Computed values

tetragonal Pt12ZnAl3 [P4/mmm] / PET-OMat-S (machine-learned potential) / G_H 69.97 GPa / E_VRH 188.7 GPa / elastic tensor component C11 267.3 GPa / elastic tensor component C12 175.0 GPa / elastic tensor component C13 177.5 GPa / elastic tensor component C33 267.9 GPa
cubic RbZnF3, biaxial ε_∥ = +1%, (110) plane / PBE+D3 / average volume per atom 15 Å3/atom; vs measured: unstrained RbZnF3 (P63/mmc): volume = 14.50 Å³/atom (diffraction)
MgZnO2 [Pmn21], -1% biaxial strain in the (001) plane / rigid-ion Morse (force field) / strain-induced change in total energy 1.169 meV per atom / average in-plane stress (σ_xx + σ_yy)/2 (tensile > 0) -1.620 GPa
orthorhombic Al4PAs2Sb [Pmm2] / PW91 / calculated band gap 1.0 eV